Computed values

| compound | space group | method | result | experimental value |
|---|---|---|---|---|
| Cs2Li2GeO4 | P-1, triclinic | r2SCAN | volume 16.7 Å³/atom | volume 16.72 Å³/atom (diffraction) |
| AgMg2InTe4 | I-4 | r2SCAN | net magnetic moment μ 0.00 μ_B/atom | - |
| PbMgCl6 | C2, monoclinic | r2SCAN+rVV10 | volume 26.1 Å³/atom | - |
| melilite-type Ca2ZnSi2O7 | - | r2SCAN | density ρ 3.42 g/cc; E_hull (compound itself excluded from the hull) 8 meV/atom; cohesive energy 5.90 eV/atom | density 3.357 g/cm³ (hardystonite, X-ray) |
| GaOCl | Pca21 | r2SCAN | volume 20.5 Å³/atom | - |
| TiGeO4 | Pnc2, orthorhombic | r2SCAN | EST (hole) 0.45 eV; self-trapped hole level depth 1.46 eV | - |
| Pb2(BF4)F3 | Cm, monoclinic | HSE06+D3 | volume 15.4 Å³/atom | - |
| Ag(100)/NiO/NiO heterostructure at −0.5% strain | - | VASP (PBE+U) | surface work function 3.51 eV; ordering energy 44.9 meV; interfacial separation energy 0.427 J m⁻² | - |
| In2ZrBr6 | I4/m, tetragonal | r2SCAN+rVV10 | net magnetic moment μ 0.00 μ_B/atom | - |
| Si in Al12Ga24N36 | - | VASP (PBE+U) | trap energy ET − EV 1.844 eV; temperature of the DLTS peak 1840 K; radiative electron capture rate constant 0.168 10⁻¹³ cm³/s | - |
| PbPtS2 | P4bm | r2SCAN | net magnetic moment μ 0.00 μ_B/atom | - |
| H3C–Si(O)(O)–S–Si–OH surface dimer at +0.5% strain | - | PBE | combined strain and steric hindrance energy 0.97 eV per dimer; ionization energy 4.34 eV | - |